Calculated properties

ordered Sn$_{0.3}$Si$_{0.2}$Ge$_{0.5}$ (space group R3m, no. 160), uniaxial [0001] strain of +0.8% by GFN1-xTB (tight binding) => volume 26.1 Å³/atom
δ-molybdenum mononitride (space group P6$_{3}$mc, no. 186) by DFT-PBE => volume 10.1 Å³/atom; vs observed: volume 10.01 Å³/atom (diffraction)
B4 Fe1 Mo4 Ni1 (space group C2/m, no. 12) by revPBE => density of states within about 0.2 eV of the Fermi level 0.489 states/eV per atom
defect chalcopyrite cadmium selenogallate, ε$_{biax}$ = -0.5% in the (001) plane by revTPSS => mean electron mass 0.15 m_e; vs observed: unstrained CdGa2Se4 (I-4): electron mass 0.14 m_e (single crystal, 13 K, analysis of measured exciton spectra)
ordered HfS$_{0.5}$SeTe$_{0.5}$ (space group Cm, no. 8), uniaxial [001] strain of +2.4% by DFT (LDA) (remark: doubtful) => density of states within about 0.4 eV of the Fermi level 0.156 states/eV per atom
Al2 In1 N3 (space group P$\bar{3}$m1, no. 164), ε$_{biax}$ = -1% in the (0001) plane by PET-OMat-S (machine-learned potential) => volume 9.8 Å³/atom
As2 Mn1 Pb1 (space group R3m, no. 160), at 4 GPa by DFT-PBEsol => density of states within about 0.2 eV of the Fermi level 0.564 states/eV per atom, mean Fermi velocity 4.214 10⁵ m/s, spin polarisation near the Fermi level -7.12 %, largest spin moment on one atom 3.194 μB
As1 Ca3 Sb1 (space group Pmm2, no. 25), ε$_{biax}$ = +1% in the (001) plane by DFT-PBE (remark: without LO-TO splitting) => top optical phonon 233 cm-1
Ge2 Si4 W3 (space group Fmm2, no. 42), ε$_{biax}$ = +1.6% in the (010) plane by DFT-PBEsol (remark: doubtful) => density of states within about 0.2 eV of the Fermi level 0.157 states/eV per atom
Mo2 Nb1 S8 W1 (space group Pmm2, no. 25), uniaxial [100] strain of -3% by PBE+D3(BJ) => longest distance from Nb to its first shell of neighbours 2.456 Å, mean transverse strain 0.491 %
C3 In4 (space group R$\bar{3}$m, no. 166) by DFT-r2SCAN => density of states within about 0.2 eV of the Fermi level 0.020 states/eV per atom
Hg2 Te3 Zn1 (space group I$\bar{4}$m2, no. 119) by DFT-r2SCAN => volume 33.1 Å³/atom